Simulation summary

Compound & Symmetry & lab value & Method & Remark & Theoretical energy gap [eV] \\
\hline
Mo2Se3Te & P3m1 & Mo2Se3Te (alloy, P63/mmc): optical gap = 1.42 eV (1 layer, photoluminescence peak) & GW (G₀W₀@PBE) & doubtful & 0.8 \\